DFT results

Q: What does PET-OMat-S (machine-learned potential) give for eta-Sn₄Au [Ccce] (+0.8% [001] uniaxial strain)?
A: The cell volume per atom is 26.5 A^3/atom.
As measured, unstrained Sn4Au (Aea2) has a volume of 24.84 Å³/atom (diffraction).

Q: What does hybrid DFT (HSE06) give for t-VLaO₄?
A: The calculated band gap is 4.55 eV.
Experimentally, VLaO4 (P21/c) has an optical gap of 3.4 eV (roughly, from a Tauc plot that assumes an indirect gap, at room temperature, by diffuse reflectance, on a polycrystal).

Task: estimate the HISS result for PtB [Cmcm] (lattice parameters set to NiB values) (remark: without LO-TO splitting).
Answer: highest phonon wavenumber at q = 0 (without LO–TO splitting) 946 cm^-1

Q: What does DFT (r2SCAN) give for As₄SiS₈ [F-43m] (at 0.5 GPa)?
A: The lowest ω_opt(Γ) (< 0 if imaginary) is 47.31 cm^-1, the mean high-frequency relative permittivity is 10.08, the n∞ (orientational average) is 3.174 and the refractive index difference ne − no is 0.000.

Q: What does WC give for BaPdO3 [C2/m]?
A: The formation energy from the elements is -1.72 eV per atom.

Q: What does DFT (r2SCAN) give for 9R Cu?
A: The ρ_calc is 9.192 g/cm^3, the average nearest-neighbor distance is 2.527 Å, the a is 2.535 Å, the c-axis lattice parameter is 18.57 Å and the d_min(Cu–any atom) is 2.527 Å.
Experimentally, Cu (cubic, Fm-3m) has a density of 8.93 g/cm³ (298 K).

Q: What does LMBJ give for TeSe₂ [C2/m]?
A: The calculated band gap is 0.95 eV.

Task: estimate the DFT (PBEsol) result for ordered Zr₀.₂₅Ti₀.₇₅S₂ [R-3m].
Answer: shear modulus (VRH average) 31.08 GPa, E_VRH 77.17 GPa, maximum phonon frequency at Γ (simulation cell) 371.9 cm^-1, ν (Hill average) 0.241, polycrystalline P-wave velocity 5.124 km s⁻¹ and transverse wave speed cT in a polycrystalline solid 2.992 km s⁻¹

Q: What does hybrid DFT (HSE06) give for FeAs2 [Pnnm] (at 2 GPa) (remark: doubtful: the k-points may have missed a band edge, or a crossing of bands)?
A: The calculated band gap is 1.28 eV.
Experimentally, FeAs2 (marcasite/loellingite type, Pnnm) at ambient pressure has a band gap of 0.2 eV (300 to 550 K, thermal gap, from slope Eg/2kT, resistivity vs temperature).

Task: estimate the PET-OMAD-S (machine-learned potential) result for cotunnite-type PbBr₂ [Pnma] (at 2 GPa) (remark: without LO-TO splitting).
Answer: highest phonon wavenumber at q = 0 (without LO–TO splitting) 146 cm^-1

Q: What does PET-MAD-S 1.6 (machine-learned potential) give for Be₂Li₃NaTe₂S₂ [Cm] (remark: doubtful: the cell and its end members may not have kept one structure)?
A: The ΔE_mix vs. Cm NaLi₃Be₂S₄ and Cm NaLi₃Be₂Te₄ is 20.11 meV/atom.

Q: What does hybrid DFT (HSE06) give for white tin (Sn) (+0.5% [100] uniaxial strain)?
A: The density of states N(E) averaged over approximately EF ± 0.2 eV is 0.415 states/eV per atom, the ⟨vF⟩ is 14.36 10⁵ m/s, the energy difference ΔE with respect to the unstrained lattice is 0.177 meV/atom and the σ_uniaxial (tensile > 0) is 0.386 GPa.